{"compound": "PbSSeSn", "space_group": "P4/mmm", "method": "PBE", "unit-cell parameter a [angstrom]": 4.280, "cell length c [angstrom]": 6.032, "theoretical density [g/cc]": 6.567, "average nearest-neighbor distance [angstrom]": 3.016}
{"compound": "GeSi11", "space_group": "P3m1", "method": "r²SCAN+SOC", "atomic volume [Å^3/atom]": 20}
{"compound": "ordered Hf0.75Zr0.25O2", "space_group": "P-42m", "method": "PBEsol", "static εr": 61}
{"compound": "stishovite (SiO2)", "space_group": "P42/mnm", "system": "-1.2% uniaxial strain along [110]", "method": "LDA", "atomic volume [Å^3/atom]": 8, "expt.": "unstrained SiO2 (P42/mnm): volume 7.79 Å³/atom (diffraction)"}